DFT results

compound  space group  case  functional  cell volume per atom [A^3/atom]  measured
Ta2NbCN2  Imm2  +2% biaxial strain in the (001) plane  PET-OMat-S (machine-learned potential)  12  -
ordered W0.5Mo0.5O3  Pmc21  +0.5% uniaxial strain along [010]  rVV10  13  -
PdAu2Bi  P3m1  at 8 GPa  PBEsol  18  -
WMo2  P-3m1  -  EAM (force field)  16  -
Y2FeCo3B4  C222  -  r2SCAN  12  -
AsAl2BN4  Pm  -  PET-OMat-S (machine-learned potential)  10  -
wurtzite GaN  P63mc  -0.75% biaxial strain in the (0001) plane  r2SCAN+D3(BJ)-ATM  11  unstrained GaN (P63mc): volume 11.52 Å³/atom (diffraction)
Ga6SeS5  Cm  -  PBE+D3(BJ)  22  -